At the HSE06 level, WNi₂ intermetallic (space group Immm) (-1% biaxial strain in the (001) plane) (remark: without LO-TO splitting) shows an ω_max(Γ) of 283 cm-1. According to PET-OMAD-S (machine-learned potential), hcp Sr (space group P6₃/mmc) has a volume of 52.1 Å³/atom. Experiment gives Sr (Fm-3m) a volume of 56.32 Å³/atom (diffraction). At the GGA-PBEsol level, Y₆Pd₂Li₃Ag intermetallic (space group I4mm) shows a polycrystalline longitudinal sound velocity of 4.004 km s⁻¹, a transverse acoustic velocity vT in polycrystalline form of 2.167 km s⁻¹ and a Debye temperature from elastic constants of 253.5 K. According to HSE06, silver bismuth oxide (AgBi₃O₆) (space group P2/m) has an a-axis lattice constant of 3.980 Å, a unit-cell parameter b of 5.651 Å, a lattice parameter c of 6.943 Å, a calculated density of 8.980 g/cm^3, an average distance from each atom to its closest neighbor of 2.125 Å and a conventional unit cell angle β of 100.3 degrees. At the HSE03 level, TiAgGa intermetallic (space group Amm2) (on the lattice of ScAgGa) shows a calculated band gap of 0.00 eV. According to GGA-PBEsol, VMo₂ intermetallic (space group P-3m1) has a volume of 14.5 Å³/atom. At the PET-MAD-S 1.6 (machine-learned potential) level, GaAl₂As₂Bi (space group I-4m2) shows a lowest Γ-point phonon frequency excluding acoustic modes (imaginary reported as negative) of 61.43 cm-1. At the r2SCAN+SOC level, tantalum platinum nitride (Ta₃PtN) (space group Pmmm) shows a formation enthalpy of -0.69 eV/atom.